Simulation summary

NiCu2In3 (No. 156) was studied in DFT-PBEsol, where its volume equals 17.9 Å³ per atom.

Within DFT-PBEsol, Ge3Si3N8 (No. 174) is found to have an elastic Debye temperature of 703.4 K.

Within DFT-HSE06, chalcopyrite CuAlTe2 ([001] axis strained uniaxially by -2.25%) is found to have a calculated band gap of 2.21 eV. Measurements on unstrained CuAlTe2 (I-42d) find a band gap of 2.06 eV.

Within CHGNet 0.3.0 (machine-learned potential), Na3CrO4 (No. 121) is found to have an elastic constant C44 of 3.46 GPa, a Poisson's ratio (Hill average) of 0.409, a longitudinal speed of sound in a polycrystal of 4.126 km/s, a transverse speed of sound in a polycrystal of 1.615 km/s and an elastic Debye temperature of 224.2 K.

Within DFT (LDA), Cs3AuGe4 (Pmmn) is found to have a volume of 33.3 Å³ per atom. As measured, it has a volume of 35.69 Å³/atom (diffraction).

Within DFT-PBEsol, NbN (Cmcm) is found to have a density of states within about 0.4 eV of the Fermi level of 0.309 states/eV per atom.

Co4Pt3 (No. 139) was studied in MACE-MPA-0 (machine-learned potential), where its formation energy equals -0.05 eV per atom.

Sc2OsAu (No. 123) was studied in OFR2, where its formation energy equals -0.71 eV per atom.

Within SevenNet-0 (machine-learned potential), LaYNi4Ga2 (No. 187) is found to have a lowest optical phonon at the zone centre (negative if imaginary) of 52.64 cm⁻¹.

Within DFT-r2SCAN, V8Zn (No. 139) ([100] axis strained uniaxially by -0.5%) is found to have a volume of 13.4 Å³ per atom.

Within PBE+U, FeMoO3F2 (Cmcm) is found to have a formation energy of -2.26 eV per atom.

MnCo5Ga6 (No. 71) was studied in PET-OMat-S (machine-learned potential) (remark: without LO-TO splitting), where its highest zone-center phonon equals 268 cm⁻¹.

Sr2HgAsSb (No. 36) was studied in evGW0@r2SCAN, where its calculated band gap equals 0.35 eV.

Cs2NaScCl6 double perovskite (No. 225) (-2% equibiaxial strain in (001)) was studied in DFT-r2SCAN, where its energy relative to the unstrained cell equals 3.987 meV/atom and its mean in-plane stress, positive in tension equals -1.163 GPa.

Within M06-SX, GaSe (No. 139) (remark: doubtful) is found to have a calculated band gap of 0.36 eV. When GaSe (phase not stated) is measured, the band gap is 2.09 eV (298 K).

Within DFT-r2SCAN, Al5HfN6 (C2/m) is found to have a density of 6.165 g/cm³, a mean distance to the nearest neighbour of 1.993 Å, a lattice constant a of 5.082 Å, a lattice constant b of 8.814 Å, a lattice constant c of 5.068 Å and a β of the conventional cell of 109.4 °.